PET-OMat-S (machine-learned potential) predicts that V2NiPd5 in I4/mmm has a volume of 14.2 A^3/atom.
SCAN predicts that AgAuAl2O4 in P-6m2 has a volume of 10.9 A^3/atom.
r²SCAN gives Li3Sb in Fm-3m (+2% biaxial strain in the (001) plane) a volume of 17.8 A^3/atom. When unstrained Li3Sb (Fm-3m) is measured, the volume is 17.64 Å³/atom (diffraction).
PET-OMat-S (machine-learned potential) gives CsCo2P2 in I4/mmm (uniaxial [001] strain of +0.8%) a volume of 20.3 A^3/atom.
PET-OMat-S (machine-learned potential) gives Cd2MgSTe2 in P3m1 a volume of 32.2 A^3/atom.
PET-OMat-S (machine-learned potential) predicts that Hf2Zr2CN3 in P4mm has a volume of 12.1 A^3/atom.
r²SCAN gives YTeBr in P4/nmm a volume of 27.8 A^3/atom.
GGA-PBEsol predicts that Co3PdNi8 in C2/m has a volume of 10.8 A^3/atom.